DFT results

| crystal | space group | system | functional | remark | highest Γ-point phonon frequency [cm⁻¹] | observed |
|---|---|---|---|---|---|---|
| NaGaAs | C2/m | at 6 GPa | DFT-LDA | without LO-TO splitting | 295 | - |
| Sn2V2CGe3 | Pmm2 | on the lattice of Sn2Si2CGe3 | PET-OMat-S (machine-learned potential) | without LO-TO splitting | 499 | - |
| Be1 Se1 | P4₂/mnm | -1% strain applied along the [001] axis | GFN1-xTB (tight binding) | without LO-TO splitting | 616 | Be1 Se1 (F-43m): highest zone-centre phonon = 501 cm⁻¹ (film, Raman scattering) |
| AgCuAl | Fmmm | - | SevenNet-0 (machine-learned potential) | without LO-TO splitting | 329 | - |
| Ba6 Se8 Zr1 | Fm3̄m | - | PET-OMAD-S (machine-learned potential) | without LO-TO splitting | 163 | - |
| WGe2 | I4/mmm | -0.75% uniaxial strain along [100] | HSE | without LO-TO splitting | 283 | - |
| TiRh3 | Pm-3m | - | HSE | without LO-TO splitting | 234 | - |
| NiAs-type BaO | - | - | SG4 | without LO-TO splitting | 425 | BaO (Fm-3m): highest zone-centre phonon = 146 cm⁻¹ (infrared TO mode) |
| Al1 Ca1 Pd2 | Pmmn | - | PET-OMat-S (machine-learned potential) | without LO-TO splitting | 305 | - |
| Ge1 Pb1 Si4 | P3m1 | - | HSE | without LO-TO splitting | 494 | - |
| Ag1 Ba2 Cu1 F2 Te2 | P4̄m2 | - | SevenNet-l3i5 (machine-learned potential) | without LO-TO splitting | 228 | - |
| Al2 B1 In1 Sb4 | I4̄ | - | PET-OMat-S (machine-learned potential) | without LO-TO splitting | 483 | - |
| TaRh | P4/mmm | - | r²SCAN | without LO-TO splitting | 198 | - |
| Rh3 Sb1 | Pm3̄m | +1.2% (001) biaxial strain | HSE | without LO-TO splitting | 242 | - |
| B2 Fe1 O6 Tl1 | R3̄ | - | HSE | not the ground state; without LO-TO splitting | 1240 | - |
| B2 FeSi | - | - | PET-MAD-S 1.6 (machine-learned potential) | without LO-TO splitting | 347 | FeSi (cubic B20, P213): highest zone-centre phonon = 454 cm⁻¹ (single crystal, 4 K, far-infrared reflectivity) |
| Ca4 Cs2 K1 Rb1 Sb4 | I4mm | -1.5% strain applied along the [100] axis | GGA-PBEsol | without LO-TO splitting | 226 | - |
| Rb2LiYF6 | Fm-3m | - | GGA-PBEsol | without LO-TO splitting | 482 | - |
| Cd1 Pb3 S5 Sn1 | R3m | +0.5% strain applied along the [0001] axis | r²SCAN | without LO-TO splitting | 246 | - |
| CsCl-type IrAl | - | +1.5% (110) biaxial strain | GGA-PBEsol | without LO-TO splitting | 300 | - |
| In1 Mg1 Rh1 Zr1 | F4̄3m | - | DFT-LDA | without LO-TO splitting | 259 | - |
| Br2 Cl2 Cs2 Pt1 | Pmm2 | -3% (001) biaxial strain | GGA-PBEsol | without LO-TO splitting | 314 | - |
| Ga4 O7 Sr1 | C2/c | +1.6% strain applied along the [001] axis | GGA-PBEsol | without LO-TO splitting | 799 | - |
| Pb1 Se2 | I4/mcm | -1.5% strain applied along the [100] axis | PET-OMAD-S (machine-learned potential) | without LO-TO splitting | 251 | - |
| Ga2 La3 | I4/mmm | +3% (001) biaxial strain | GGA-PBEsol | without LO-TO splitting | 125 | - |
| Al2 As2 In3 P3 | Imm2 | - | r²SCAN | without LO-TO splitting | 416 | - |
| Ga1 Hf1 Ni1 | I4mm | - | MACE-MPA-0 (machine-learned potential) | without LO-TO splitting | 189 | - |
| Li3LaSb2 | P-3m1 | - | LC-ωPBE | without LO-TO splitting | 386 | - |
| Bi1 F6 K2 Rb1 | R3 | +3% (112̄0) biaxial strain | GGA-PBEsol | without LO-TO splitting | 411 | - |
| Ir1 Ni3 Ta2 | R3̄m | at the lattice parameters of Ta₂CoNi₃ | GGA-PBEsol | without LO-TO splitting | 443 | - |
| Li2BaSiO4 | I-42m | - | SevenNet-l3i5 (machine-learned potential) | without LO-TO splitting | 831 | - |
| Ge2 Sb2 Sn1 Te6 | R3m | P = 2 GPa | r2SCAN+rVV10 | without LO-TO splitting | 190 | - |